DFT results

With r2SCAN, we obtain for Ca2Au3Ga [Fmmm] an atomic volume of 22 A^3/atom.
With r2SCAN, we obtain for Sc₃CoAl₅ [Amm2, no. 38] an atomic volume of 18 A^3/atom.
With r²SCAN+rVV10, we obtain for Rb₂BeSnTe₄ [Fddd, no. 70] an atomic volume of 38 A^3/atom.
With r2SCAN, we obtain for BaCaAg [Pmm2, no. 25] an atomic volume of 41 A^3/atom.
Calculations on C₈H₉ClN₄O [P1̄, no. 2] with r²SCAN+rVV10 yield an atomic volume of 9 A^3/atom. In the lab, it shows a volume of 9.90 Å³/atom (120 K, diffraction).
Calculations on C20H30Cl2MnN8O4 [P-1] with r²SCAN+rVV10 yield an atomic volume of 9 A^3/atom.
Calculations on LiAuI4 [P21/c] with r²SCAN+rVV10 yield an atomic volume of 33 A^3/atom. Measurements on it find a volume of 33.09 Å³/atom (diffraction).
With r²SCAN+rVV10, we obtain for RbPu2Br6 [P-31m] an atomic volume of 39 A^3/atom.
Calculations on CmI₂Cl [C2/m, no. 12] with r²SCAN+rVV10 yield an atomic volume of 42 A^3/atom.
Calculations on TiCr2Ni9 [P4/mmm] with r2SCAN yield an atomic volume of 11 A^3/atom.
With r²SCAN+rVV10, we obtain for C11H18N4O2S2 [P-1] an atomic volume of 9 A^3/atom.
Calculations on Mg₄Pd₁₅Sb [P4/mmm, no. 123] with r2SCAN yield an atomic volume of 15 A^3/atom.